| crystal | space group | case | measured | method | remark | result |
|---|---|---|---|---|---|---|
| HfP₂O₆F₂ | No. 164 | - | - | r²SCAN | doubtful: it includes the strain energy of another functional's geometry | ΔH_f -3.0 eV/atom |
| La2SbSe | Fd-3m | -1.2% biaxial strain in the (001) plane | - | r²SCAN | - | ρ 6.380 g/cm³; mean nearest-neighbour distance 3.108 angstrom; smallest first-neighbour distance of selenium 3.086 angstrom; first-shell Se bond distance (max.) 3.140 angstrom; out-of-plane strain ε_⊥ for the (001) orientation 0.317 % |
| Fe₃Ta₂Zr | No. 123 | - | - | r²SCAN+SOC | - | density of states within about 0.2 eV of the Fermi energy 0.643 states/eV per atom; highest spin magnetic moment among all atomic sites 1.475 Bohr magnetons; maximum magnitude of the site-projected orbital moment 0.034 Bohr magnetons |
| Sn₃Pb₂O₈ | No. 12 | - | - | revTPSS | - | volume 16 Å3/atom |
| Fr2AsOF5 | I4mm | -2.4% uniaxial strain along [110] | - | r²SCAN | - | calculated band-gap energy 4.0 eV |
| MnCo2Ge | Fm-3m | +1% biaxial strain in the (111) plane | - | HISS | doubtful | volume 14 Å3/atom |
| ordered PbTe₀.₅Se₀.₅ | No. 99 | - | PbTe0.5Se0.5 (alloy, Fm-3m): band gap = 0.3 eV (300 K, optical gap) | GGA-PBEsol | - | calculated band-gap energy 0.0 eV |
| GaNi₂Co | No. 123 | - | - | r²SCAN | - | net spin moment 0.5 Bohr magnetons per atom |
| Ni7AlGe2 | I4/mmm | on the lattice of Pt7AlGe2 | - | r²SCAN | - | density of states within about 0.2 eV of the Fermi energy 0.819 states/eV per atom |
| PtCaBa | No. 129 | - | - | LDA | doubtful | density of states within about 0.2 eV of the Fermi energy 0.542 states/eV per atom |
| SnY₃Mg₂ | No. 164 | - | - | GGA-PBEsol | - | ΔH_f -0.4 eV/atom |
| Cs2NiBrCl5 | I4mm | +2.4% biaxial strain in the (001) plane, other dimensions held | - | MS0 | doubtful | directionally averaged hole effective mass (harmonic mean) 2.341 mₑ |
| Re₂Mo₂S₃Te₅ | No. 156 | at 1.5 GPa | - | r²SCAN+rVV10 | - | net spin moment 0.1 Bohr magnetons per atom |
| C₄H₁₂Ge | No. 62 | cell parameters taken from C₄H₁₂Si | - | rVV10 | - | electron effective mass 0.53 mₑ |
| Nb₂Ge | No. 140 | - | - | GGA-PBEsol | - | frequency of the lowest Γ-point optical mode (negative values denote imaginary frequencies) 87.90 1/cm |
| WSrF₆ | No. 12 | - | - | r²SCAN | doubtful: it relaxed to a cell whose proportions differ from the given one's by over 8% | directionally averaged hole effective mass (harmonic mean) 6.664 mₑ; energy relative to the P312 phase -46.83 meV atom⁻¹ |
| AlScTe₃ | No. 36 | - | - | r²SCAN+D3(BJ) | - | ΔH_f -1.0 eV/atom |
| Ge3Pb3C4 | R3m | - | - | GGA-PBEsol | - | volume 17 Å3/atom |
| C₄H₆O₂ | No. 43 | at 2 GPa | - | r²SCAN+D3(BJ) | doubtful | directionally averaged hole effective mass (harmonic mean) 3.998 mₑ |
| C₄H₈N₂O₂Se | No. 2 | under uniaxial strain of +1.5% in the [010] direction | - | HSE06+D3 | - | calculated smallest direct gap 3.535 eV; directionally averaged hole effective mass (harmonic mean) 4.112 mₑ; uniaxial stress (tension positive) 0.132 GPa |
| Mg₂Si | No. 62 | at 4 GPa | Mg2Si (Fm-3m) at ambient pressure: band gap = 0.77 eV (extrapolated to 0 K) | r²SCAN | - | calculated band-gap energy 0.0 eV |
| Co₇Ti | No. 187 | - | - | r²SCAN | doubtful | volume 11 Å3/atom |
| MnEu₂H₆ | No. 164 | - | - | GGA-PBEsol | - | K_0 65 GPa |
| AlPt₅ | No. 123 | - | - | PET-OMat-S (machine-learned potential) | - | frequency of the lowest Γ-point optical mode (negative values denote imaginary frequencies) 50.60 1/cm |
| C₇H₆FN₃O₄S₂ | No. 1 | +2.4% biaxial strain parallel to (001), zero out-of-plane strain | - | optB88-vdW | doubtful | directionally averaged hole effective mass (harmonic mean) 5.311 mₑ |
| V2O | P-3m1 | - | - | mBEEF | - | density of states within about 0.2 eV of the Fermi energy 0.652 states/eV per atom; mean carrier speed at the Fermi energy 2.575 10⁵ m/s |
| AlCrLu₂O₆ | No. 123 | - | - | HSE | not the ground state | elastic modulus C44 104.7 GPa; highest spin magnetic moment among all atomic sites 2.440 Bohr magnetons; Poisson's ratio from the Hill-averaged bulk and shear moduli 0.256; longitudinal wave velocity of the polycrystalline aggregate 6.790 km s⁻¹; transverse elastic wave velocity in the polycrystal 3.887 km s⁻¹; Θ_D (elastic) 591.8 K |
| AlY₃Te₆ | No. 148 | at 4 GPa | - | GGA-PBEsol | - | volume 28 Å3/atom |
| VPdCoNi | Pmmm | - | - | r²SCAN | - | ΔH_f 0.0 eV/atom |
| Bi₂Sr₃ | No. 148 | - | - | GGA-PBEsol | - | volume 39 Å3/atom |
| RuFe₇ | No. 225 | - | - | GGA-PBEsol | - | K_0 244 GPa |
| NaCl-type CsF | - | - | - | LDA | doubtful | electron effective mass 0.56 mₑ |